{"compound": "inverse spinel Fe2NiO4", "space_group": "Imma, No. 74", "method": "r2SCAN+U", "maximum local magnetic moment [μB]": 3.96, "spontaneous magnetization [T]": 0.32, "experimental value": "Fe2NiO4 (Fd-3m): ordered moment = 4.73 μB (for Fe, octahedral site, neutron diffraction); Fe2NiO4 (spinel, Fd-3m): saturation magnetisation = 0.34 T (saturation)"}
{"compound": "cobalt aluminum oxide (CoAl2O4)", "space_group": "Fd-3m, No. 227", "method": "r²SCAN", "maximum local magnetic moment [μB]": 2.43, "spontaneous magnetization [T]": 0.00, "min(E_non-FM) − E_FM [meV per magnetic atom]": -17, "experimental value": "ordered moment = 2.4 μB (spinel, powder, for Co, 1.6 K, zero-field 59Co NMR with measured hyperfine coupling)"}
{"compound": "cesium manganese fluoride (Cs2MnF5)", "space_group": "P4/mmm, No. 123", "method": "r²SCAN", "maximum local magnetic moment [μB]": 3.23, "spontaneous magnetization [T]": 0.00, "min(E_non-FM) − E_FM [meV per magnetic atom]": -51}
{"compound": "Ti2V2O7", "space_group": "P-1", "method": "r²SCAN", "maximum local magnetic moment [μB]": 1.43, "spontaneous magnetization [T]": 0.00, "min(E_non-FM) − E_FM [meV per magnetic atom]": -9}
{"compound": "intermetallic Mn5Co3", "space_group": "Cmmm, No. 65", "method": "r²SCAN", "maximum local magnetic moment [μB]": 3.42, "spontaneous magnetization [T]": 1.66, "magnitude of the spin polarisation P at the Fermi energy [%]": 88}
{"compound": "zirconium cobalt hydride (ZrCoH3)", "space_group": "Cmcm, No. 63", "method": "r²SCAN", "maximum local magnetic moment [μB]": 1.17, "spontaneous magnetization [T]": 0.00, "magnitude of the spin polarisation P at the Fermi energy [%]": 0.00, "min(E_non-FM) − E_FM [meV per magnetic atom]": -58}
{"compound": "TiNi7", "space_group": "P4/mmm", "method": "r²SCAN", "maximum local magnetic moment [μB]": 0.80, "spontaneous magnetization [T]": 0.37, "magnitude of the spin polarisation P at the Fermi energy [%]": 72, "min(E_non-FM) − E_FM [meV per magnetic atom]": 20}
{"compound": "lanthanum zinc chromium sulfide (La3ZnCrS7)", "space_group": "P6_3, No. 173", "method": "r²SCAN", "maximum local magnetic moment [μB]": 2.69, "spontaneous magnetization [T]": 0.00, "min(E_non-FM) − E_FM [meV per magnetic atom]": -45}